We ran HSE12s on TiIn3 in I4/mmm, tetragonal and found that its bulk modulus is 84 GPa.
Measurements on KNbO3 (orthorhombic perovskite, Amm2) find a highest zone-centre phonon of 600 cm⁻¹ (ceramic, 300 K, Raman). When KNbO3 in P4mm, tetragonal is calculated with PBEsol (remark: without LO-TO splitting), the top optical phonon is 586 cm⁻¹.
When YRhAuCu in Pmmm, orthorhombic is calculated with r2SCAN, the density of states within about 0.2 eV of the Fermi level is 0.119 states/eV per atom, the Drude plasma energy (mean over directions) is 3.484 eV and the resistivity times mean free path, ρλ (mean over directions) is 34.76 10⁻¹⁶ Ω m².
In experiments on TaIr (Pmma), the volume is 15.47 Å³/atom (diffraction). When TaIr in Cmmm is calculated with MACE-MPA-0 (machine-learned potential), the volume is 16.3 Å³ per atom.
We ran SCAN on VRu2Zn in P4/mmm, tetragonal (-1% strain applied along the [110] axis) and found that its density of states within about 0.2 eV of the Fermi level is 0.629 states/eV per atom and its mean Fermi velocity is 3.746 10⁵ m/s.
When La3As2S in Immm, orthorhombic is calculated with r2SCAN, the density of states within about 0.2 eV of the Fermi level is 0.295 states/eV per atom.
When YCuTe2 in P2/m, monoclinic is calculated with PET-OMat-S (machine-learned potential), the volume is 28.1 Å³ per atom.
When TiMo5CuAg in Pmm2 is calculated with PBEsol, the bulk modulus is 220 GPa.
We ran r2SCAN-L on In2SbGaAlAs5 in Cm, monoclinic and found that its hole mass (harmonic mean over directions) is 0.532 m_e.
When MgGa2Ge in P4/mmm is calculated with WC (remark: doubtful), the mean Fermi velocity is 9.141 10⁵ m/s.
When InAlTe2 in Pnma is calculated with PBEsol, the energy of formation is -0.27 eV per atom.
Experiment gives unstrained CuC2NH2Br (P-1) a volume of 13.89 Å³/atom (120 K, diffraction). We ran r2SCAN+D3(BJ) on CuC2NH2Br in P-1, triclinic (+2.4% (010) biaxial strain) and found that its volume is 13.5 Å³ per atom.